Calculated properties

| crystal | symmetry | functional | result | lab value |
|---|---|---|---|---|
| NaBa₄Sb₃O₁₂ | Im3̄m | PBEsol | lattice constant a 8.278 Å | a = 8.221 Å (cubic) |
| monoclinic CuF2 | P21/c | r²SCAN0 | calculated band gap 6.26 eV | - |
| barium copper sulfide fluoride | P4/nmm | r²SCAN0 | calculated least direct gap 3.74 eV | band gap = 3.2 eV (optical measurement) |
| PdCrO₂ delafossite | - | r²SCANh | energy of formation -1.75 eV/atom | - |